Computed values

| Compound | Symmetry | System | Theory | Remark | Theoretical band gap Eg [eV] | experimental value |
|---|---|---|---|---|---|---|
| GeGa2S4 | C2/m | - | r²SCAN0 | - | 1.33 | - |
| rhombohedral ordered Ba0.5Sr0.5TlI3 | No. 146 | - | HSE06 | - | 4.29 | - |
| monoclinic MnNi2 | No. 11 | +3% uniaxial strain along [100] | PBEsol+DMFT | - | 0.00 | - |
| C12H12Br4CuN2 | P-1 | +0.8% biaxial strain in the (100) plane | r²SCAN+D3(BJ) | doubtful: a missing or small moment may come from starting with too little spin, or none | 0.00 | - |
| tetragonal CuSnSb2 | No. 122 | at 4.5 GPa | GGA-PBEsol | - | 0.00 | - |
| triclinic ordered Ca5N2Se0.5S1.5 | No. 1 | - | HSE06 | - | 2.31 | - |
| cubic SrCu | No. 221 | - | MS-B86bl | - | 0.00 | - |
| orthorhombic MgGa2O4 | No. 62 | - | GW (G0W0@PBE) | - | 4.89 | - |
| C54 RuAl2 | - | - | HSE06 | - | 0.59 | band gap 0.3 eV (polycrystal, 95% dense, Arrhenius fit of resistivity above 500 K) |
| monoclinic In2Ga4Te5Se | No. 8 | +3% biaxial strain in the (010) plane, other dimensions held | HSE06+D3 | - | 1.55 | - |
| orthorhombic ordered Ga0.5In0.5P0.5As0.5 | No. 25 | - | evGW@r²SCAN | - | 1.23 | - |
| monoclinic ordered Cs0.5K0.5ZnSb0.75P0.25 | No. 8 | +2.4% uniaxial strain along [001], other dimensions held | r²SCAN | - | 0.23 | - |